Calculations on the neutral Va(O) defect in monoclinic Co₂In₂GeO₈ (space group C2/m, monoclinic) (O-rich chemical potentials) with DFT (r2SCAN) yield a formation energy E_f of 3.70 eV.
Calculations on orthorhombic CuCdVO₄ (space group Cmcm, orthorhombic) with DFT-PBEsol yield a volume of 12.3 A^3/atom. As measured, it has a volume of 12.72 Å³/atom (diffraction).